DFT results

With r²SCAN, we obtain for AgGa (Pm-3m) (on the lattice of IrGa) a density of states within about 0.2 eV of the Fermi level of 0.308 states/eV per atom and a mean Fermi velocity of 10.52 10⁵ m/s. Calculations on FeB (Cmcm, #63) with GGA-PBE yield a density of states within about 0.2 eV of the Fermi level of 0.738 states/eV per atom, a mean Fermi velocity of 2.970 10⁵ m/s, a spin polarisation near the Fermi level of -42.45 %, a largest spin moment on one atom of 1.484 μB, a Drude plasma energy (mean over directions) of 5.205 eV and a resistivity times mean free path, ρλ (mean over directions) of 6.576 10⁻¹⁶ Ω m². In the lab, FeB (Pnma) shows an ordered moment of 1.1 μB (for Fe, 4 K, magnetisation). With rSCAN, we obtain for GeSi₃C₆ (Cm, #8) (under biaxial strain of +1% in the (001) plane) a density of states within about 0.2 eV of the Fermi level of 0.147 states/eV per atom. With LDA, we obtain for an ultrathin sheet of CrTe₂ (-1.6% uniaxial strain along the shortest lattice vector) a density of states within about 0.2 eV of the Fermi level of 0.627 states/eV per atom, a spin polarisation near the Fermi level of 71.35 %, a largest spin moment on one atom of 2.947 μB, an energy relative to the unstrained cell of 1.281 meV/atom and a uniaxial stress, positive in tension of -0.646 N/m. With r²SCAN, we obtain for Hf₂ZrWC₄ (C2/m, #12) a density of states within about 0.2 eV of the Fermi level of 0.287 states/eV per atom. Calculations on PbSrRu₂O₆ (Imm2, #44) (using the BaSrRu₂O₆ cell parameters) with GGA-PBEsol yield a density of states within about 0.2 eV of the Fermi level of 0.546 states/eV per atom, a spin polarisation near the Fermi level of -21.22 % and a largest spin moment on one atom of 1.159 μB. With SCAN, we obtain for SbBAs₂ (P-3m1, #164) a density of states within about 0.2 eV of the Fermi level of 0.338 states/eV per atom. Calculations on CuTiSn (P6₃mc, #186) with WC (remark: doubtful) yield a density of states within about 0.2 eV of the Fermi level of 0.554 states/eV per atom. Calculations on Sr₂NiCoO₆ (P4/mmm, #123) with GGA-PBE yield a density of states within about 0.2 eV of the Fermi level of 0.845 states/eV per atom, a spin polarisation near the Fermi level of -77.55 % and a largest spin moment on one atom of 1.978 μB. Calculations on an ultrathin sheet of VSnSe₄ with GGA-PBEsol (remark: doubtful) yield a density of states within about 0.2 eV of the Fermi level of 0.465 states/eV per atom, a spin polarisation near the Fermi level of 45.96 % and a largest spin moment on one atom of 0.822 μB. With GGA-PBE, we obtain for CoPt₃GeSi₃ (Pm, #6) (ε_[100] = +0.75%, uniaxial) a density of states within about 0.2 eV of the Fermi level of 0.303 states/eV per atom, an energy relative to the unstrained cell of 0.487 meV/atom and a uniaxial stress, positive in tension of 1.276 GPa. With r²SCAN, we obtain for Ca₂TiMoO₆ (P4/mmm, #123) a density of states within about 0.2 eV of the Fermi level of 0.231 states/eV per atom. Calculations on GaNi₂Al (Fm-3m, #225) with vdW-DF-cx yield a density of states within about 0.2 eV of the Fermi level of 0.417 states/eV per atom, a mean Fermi velocity of 7.301 10⁵ m/s, a shear modulus (Hill average) of 60.08 GPa, a Young's modulus (Hill average) of 161.3 GPa, an elastic constant C11 of 200.5 GPa and an elastic constant C12 of 155.2 GPa. With GGA-PBEsol, we obtain for TiNbB₂ (P4/mmm, #123) a density of states within about 0.2 eV of the Fermi level of 0.358 states/eV per atom and a mean Fermi velocity of 6.628 10⁵ m/s. Calculations on Ta₅NbSb₂ (P-4m2, #115) (under biaxial strain of -1% in the (001) plane) with GGA-PBE yield a density of states within about 0.2 eV of the Fermi level of 0.367 states/eV per atom, an energy relative to the unstrained cell of 4.822 meV/atom and a mean in-plane stress, positive in tension of -4.123 GPa. With PW91, we obtain for Ag₅CuBi₂ (Pmm2, #25) a density of states within about 0.2 eV of the Fermi level of 0.378 states/eV per atom. Calculations on PbZnSnS₄ (R3m, #160) with PBE+D3(BJ) yield a density of states within about 0.2 eV of the Fermi level of 0.277 states/eV per atom. With GGA-PBE, we obtain for ScTaO2 (Pnnm) (-0.5% biaxial strain in the (100) plane) a density of states within about 0.2 eV of the Fermi level of 0.305 states/eV per atom. With GGA-PBE, we obtain for Ta₆PtPd (P4/mmm, #123) a density of states within about 0.2 eV of the Fermi level of 0.950 states/eV per atom. Calculations on L12 MnPd3 (Pm-3m) with r²SCAN yield a density of states within about 0.2 eV of the Fermi level of 0.780 states/eV per atom, a mean Fermi velocity of 3.986 10⁵ m/s, a spin polarisation near the Fermi level of -35.06 % and a largest spin moment on one atom of 4.180 μB. Experiment gives MnPd3 (tetragonal, I4/mmm) an ordered moment of 4.1 μB (for Mn, 77 K). With GGA-PBEsol, we obtain for Fe₂Ni (P-3m1, #164) (under biaxial strain of -0.75% in the (10-10) plane) a density of states within about 0.2 eV of the Fermi level of 1.323 states/eV per atom, a mean Fermi velocity of 2.573 10⁵ m/s, a largest spin moment on one atom of 2.387 μB, an energy relative to the unstrained cell of 1.385 meV/atom and a mean in-plane stress, positive in tension of -2.312 GPa. With r²SCAN+SOC, we obtain for Pb2GeSn (P3m1) a density of states within about 0.2 eV of the Fermi level of 0.295 states/eV per atom. With optB88-vdW, we obtain for CrAu₇ (Fm-3m, #225) a density of states within about 0.2 eV of the Fermi level of 0.311 states/eV per atom, a spin polarisation near the Fermi level of -23.80 % and a largest spin moment on one atom of 3.790 μB. With r²SCAN, we obtain for Sr₂ZrNbO₆ (P4/mmm, #123) a density of states within about 0.2 eV of the Fermi level of 0.228 states/eV per atom.